DFT results

* CuRuBr6 in C2/m, no. 12, two-dimensional crystal, 1 layer: r²SCAN+D3(BJ) electron affinity 6.0 eV
* Mg2HfIn in P4/mmm, no. 123: r²SCAN+D3(BJ) density of states within about 0.4 eV of the Fermi level 0.415 states/eV per atom
* Ba4N2HBr (11-20) in R-3m, no. 166, 6.0 Å film: TM electron affinity 1.6 eV
* Mo2S2SeTe in Pm, no. 6, two-dimensional crystal, 3 layers: r2SCAN (remark: doubtful: the gap is so narrow that the bands may be inverted) hole mass (harmonic mean over directions) 2.865 m_e
* CuMnBiSe3 in P2_1/m, no. 11: PBEsol (remark: not the ground state) lowest optical phonon at the zone centre (negative if imaginary) 24.18 cm⁻¹
* enargite-type Cu3PSe4, tin on the phosphorus site (Sn_P), 1 in 4: PBEsol substitution energy -0.7 eV
* AgTl2CrCl6 (0 1 0) in C2/m, no. 12, 10.3 Å film: PBEsol+DMFT largest lasting moment of a d shell in the paramagnet 3.055 μB, largest instantaneous moment of a d shell 3.221 μB
* ZrMnZn4 in F-43m, neutral Mn-on-Zn antisite, 24-atom cell, from the pure elements: PBEsol formation energy 0.5 eV
* Nb2CrRu (1 1 0) in P4/mmm, no. 123, 8.7 Å film: r2SCAN (remark: doubtful: the cells may be in different spin or electronic states, so their differences needn't come from the stated change) surface energy 2.8 J/m2
* Na3VF6 in P2_1/c, no. 14: r²SCAN+D3(BJ) calculated widest gap near the Fermi level 4.090 eV, calculated gap between filled and empty levels 1.149 eV
* Nb2CrFe3 in P63/mmc, (10-10) surface, 4.2 Å film: PBEsol surface energy 3.2 J/m2
* TaV5C4, (100)-oriented film, about 12 Å thick (on the ordered crystal's own axes): PBEsol work function 4.5 eV
* Pb2OClI in C2/m, no. 12, sulfur on the oxygen site (S_O), 1 in 6: LDA (remark: doubtful: it includes the strain energy of another functional's geometry) substitution energy 1.9 eV
* Sc2PdCu2 (1 0 1) in I4/mmm, no. 139, 9.6 Å film: r²SCAN+SOC (remark: doubtful: it includes the strain energy of another functional's geometry) surface energy 1.9 J/m2
* Y3PbC in Pm-3m, no. 221: r2SCAN calculated band gap 0.0 eV
* TaNb5C3 in R3, no. 146, molybdenum on the tantalum site (Mo_Ta), 1 in 4: r2SCAN lattice constant a 5.415 Å, lattice constant c 14.89 Å, mean distance from the doped site to its 3 nearest neighbours 2.139 Å, change in volume per atom -0.436 %
* Bi5SbTe9 in Cm, no. 8: r²SCAN+D3(BJ) formation energy -0.2 eV/atom
* Hg2NBr in P63/mmc, Te substituting for Br (6-fold site), 1 in 8: LDA (remark: doubtful: the moment doesn't fit the electron count, so bands are partly filled on this k-mesh) net spin moment of the cell 0.621 μB, largest spin moment on one atom 0.232 μB
* Sc2Ir2O7 in Fd-3m, Bi substituting for Ir, 1 in 8: r²SCAN-L density of states within about 0.4 eV of the Fermi level 0.390 states/eV per atom
* MgIn3Ga2O8 in Imm2, no. 44: LDA (remark: doubtful: it includes the strain energy of another functional's geometry) energy of mixing from MgGa5O8 and MgIn5O8 in the F-43m structure 13.15 meV/atom
* Sr2Ir2O7 in Fd-3m, neutral Ir vacancy, 44-atom cell, from the pure elements: optB88-vdW (remark: doubtful: it includes the strain energy of another functional's geometry) formation energy 5.4 eV
* Rh2Co3 in R-3m, no. 166: PBEsol elastic constant C13 119.0 GPa, elastic constant C33 450.2 GPa, elastic constant C44 101.3 GPa, largest spin moment on one atom 1.800 μB, Poisson's ratio (Hill average) 0.276, longitudinal speed of sound in a polycrystal 6.188 km/s
* RbTl2InBr4 in P2/m, no. 10, lead on the thallium site (Pb_Tl) (site 1 of 2), 1 in 8: WC (remark: doubtful: it includes the strain energy of another functional's geometry) substitution energy 1.4 eV
* ordered InP0.5As0.5 (0 1 0) in Cm, no. 8, 4.2 Å film: r2SCAN ionization energy 5.5 eV
* Au3Ag2In3 in C2/m, no. 12, neutral silver self-interstitial (Ag_i), 24-atom cell: HSE06 density of states within about 0.4 eV of the Fermi level 0.248 states/eV per atom
* AgZnGaSe3 in Cm, (010) surface, 6.0 Å film: SevenNet-0 (machine-learned potential) surface energy 0.2 J/m2
* hexagonal perovskite CsVCl3 (11-20), 14.4 Å film: r²SCAN+rVV10 (remark: not the ground state) ionization energy 3.6 eV
* Ca2NH in Fd-3m, no. 227, neutral calcium vacancy defect (Vac_Ca), 32-atom cell: LDA net spin moment of the cell 2 μB, largest spin moment on one atom 0.362 μB
* HfZrTiS6 in Cm, no. 8, two-dimensional crystal, 2 layers: HSE06+D3 mean distance to the nearest neighbour 2.472 Å, height between the outermost atoms 8.973 Å, mean spacing of the layers 6.029 Å
* CaAl3Ge in P1, no. 1, strontium on the calcium site (Sr_Ca), 1 in 5: HSE06 density of states within about 0.4 eV of the Fermi level 0.344 states/eV per atom
* antifluorite Li2Te: PBEsol volume 22 Å³/atom; vs measured: volume 22.93 Å³/atom (diffraction)
* Ti4In (0 1 0) in Immm, no. 71, 3.9 Å film: r²SCAN+SOC work function 3.6 eV